DFT results

P substituting for B in LiRhB2 in P-6m2 (1 in 12) was studied in r²SCAN, where its substitutional energy equals 0.97 eV.
Ca4Se3O in Pm-3m, cubic was studied in MACE-MPA-0 (machine-learned potential), where its arithmetic mean of the Voigt and Reuss shear moduli equals 35.02 GPa, its VRH Young's modulus equals 85.92 GPa, its maximum zone-centre vibrational frequency of the computational cell equals 227.3 cm^-1, its Poisson's ratio (Hill) equals 0.227, its polycrystalline longitudinal sound velocity equals 5.256 km s⁻¹ and its shear sound speed (polycrystalline) equals 3.124 km s⁻¹.
The (100) surface of rutile (titania) (6.9 Å thin film) was studied in LDA, where its E_vac − E_VBM equals 7.97 eV. In experiments on TiO2 (P42/mnm), the ionisation energy is 7.36 eV (single crystal, (001) face, photoelectron spectroscopy).
Bi_Sn in ordered Sn0.125Ge0.625Si0.25 in P3m1, trigonal (site fraction 1/4) was studied in SCAN (remark: doubtful), where its density of states within about 0.4 eV of the Fermi energy equals 0.121 states/eV per atom.